How well do first-principles methods describe C2H9GaN2 (Cc)?

Volume. Experiment gives 9.68 Å³/atom (173 K, diffraction). Calculations give 8.93 Å³/atom with r2SCAN+rVV10.